DFT results

Q: What does DFT (LDA) give for rh-indium oxide?
A: The volume is 12.4 Å^3/atom.
In the lab, In2O3 (R-3c) shows a volume of 12.61 Å³/atom (diffraction).

Q: What does DFT-PBE give for ordered Mg₀.₅Zn₀.₅O (Cm)?
A: The volume is 12.4 Å^3/atom.

Task: estimate the DFT-PBE result for ordered MnSb₀.₅As₀.₅ (P6̄m2).
Answer: volume 18.1 Å^3/atom

Task: estimate the DFT-PBEsol result for CdZn₂O₃ (Imm2) (+1.5% equibiaxial strain in (001)).
Answer: volume 13.1 Å^3/atom

Q: What does DFT-PBEsol give for Na2Zn2SiSe (P4mm) (-1.5% biaxial strain in the (001) plane)?
A: The volume is 20.0 Å^3/atom.

Task: estimate the PBE+D3(BJ) result for ordered W₀.₅Mo₀.₅SSe (P6̄m2).
Answer: volume 18.5 Å^3/atom

Q: What does DFT-r2SCAN give for In₃Ga₃PAs₅ (Pmm2) ([001] axis strained uniaxially by -0.75%)?
A: The volume is 25.0 Å^3/atom.

Task: estimate the CHGNet 0.3.0+D3(BJ) (machine-learned potential) result for epsilon-indium monoselenide (+2% equibiaxial strain in (0001)).
Answer: volume 29.6 Å^3/atom

Task: estimate the LAK result for rocksalt cesium chloride (Fm3̄m).
Answer: volume 42.2 Å^3/atom
Experiment gives it a volume of 43.24 Å³/atom (diffraction).

Q: What does PET-OMAD-S (machine-learned potential) give for wurtzite ZnSe (P63mc)?
A: The volume is 22.4 Å^3/atom.
Experimentally, ZnSe (P63mc) has a volume of 22.39 Å³/atom (diffraction).

Q: What does PBE+D3(BJ) give for ordered InSe₀.₆₂₅S₀.₃₇₅ (P3m1)?
A: The volume is 27.8 Å^3/atom.

Q: What does DFT (LDA) give for ordered Sn₀.₂₅Si₀.₇₅ (P3m1) ([112̄0] axis strained uniaxially by +1.6%)?
A: The volume is 23.1 Å^3/atom.

Q: What does DFT-r2SCAN give for AlSb (Cmcm)?
A: The volume is 25.0 Å^3/atom.
Experimentally, AlSb (F-43m) has a volume of 28.86 Å³/atom (diffraction).

Q: What does PET-OMat-S (machine-learned potential) give for SrCoTeO₂ (P4/mmm)?
A: The volume is 18.8 Å^3/atom.

Task: estimate the DFT (LDA) result for AlBAs₂ (C2/m) (remark: doubtful: it relaxed to a cell whose proportions differ from the given one's by over 8%).
Answer: volume 16.5 Å^3/atom

Q: What does DFT-PBE give for ordered K₀.₅Na₀.₅ZnF₃ (Fm3̄m) ([001] axis strained uniaxially by +3%)?
A: The volume is 13.9 Å^3/atom.

Q: What does DFT-PBEsol give for KCuTiN₂ (P4̄m2)?
A: The volume is 15.6 Å^3/atom.

Task: estimate the DFT-r2SCAN result for antifluorite sodium oxide.
Answer: volume 13.8 Å^3/atom
In the lab, it shows a volume of 14.25 Å³/atom (diffraction).

Q: What does PBE+U give for Eu3Co11C4 (P6/mmm)?
A: The volume is 12.0 Å^3/atom.

Task: estimate the PET-OMat-S (machine-learned potential) result for NdC₃O₆H₃ (R3m).
Answer: volume 10.5 Å^3/atom
Measurements on NdC3O6H3 (R3m) find a volume of 10.12 Å³/atom (296 K, diffraction).

Q: What does optB88-vdW give for ordered W₀.₇₅Mo₀.₂₅S₀.₅Se₁.₅ (Pm)?
A: The volume is 20.7 Å^3/atom.

Q: What does DFT-PBEsol give for spinel Mg₂VO₄ (FM)?
A: The volume is 10.4 Å^3/atom.

Task: estimate the PBEsol+D3 result for rocksalt silver bromide (under an applied pressure of 2 GPa).
Answer: volume 21.5 Å^3/atom
When AgBr (Fm-3m) at ambient pressure is measured, the volume is 24.07 Å³/atom (diffraction).

Task: estimate the DFT-r2SCAN result for fcc gold.
Answer: volume 17.5 Å^3/atom
Experimentally, it has a volume of 16.88 Å³/atom (293 K, diffraction).

Task: estimate the SevenNet-0 (machine-learned potential) result for ordered Hf₀.₆₂₅Zr₀.₃₇₅Si (C2).
Answer: volume 17.4 Å^3/atom

Q: What does GFN1-xTB (tight binding) give for 2H-WSSe (+1% equibiaxial strain in (0001)) (remark: doubtful: it relaxed to a cell whose proportions differ from the given one's by over 8%)?
A: The volume is 18.1 Å^3/atom.

Task: estimate the MACE-MPA-0 (machine-learned potential) result for LiScO2 (P41212).
Answer: volume 13.3 Å^3/atom

Task: estimate the PET-OMat-S (machine-learned potential) result for PbSi₅C₆ (P3m1).
Answer: volume 11.7 Å^3/atom

Q: What does SevenNet-l3i5 (machine-learned potential) give for LuScSi₂O₇ (C2)?
A: The volume is 12.2 Å^3/atom.

Task: estimate the r2SCAN+rVV10 result for Nb₄WCN₄ (R3m).
Answer: volume 10.7 Å^3/atom

Q: What does DFT (LDA) give for BiGaSb₂Te₆ (R3m)?
A: The volume is 30.2 Å^3/atom.

Task: estimate the MACE-MPA-0 (machine-learned potential) result for LaCeCu₂Sn₂ (P3̄m1) (+3% equibiaxial strain in (112̄0)).
Answer: volume 25.4 Å^3/atom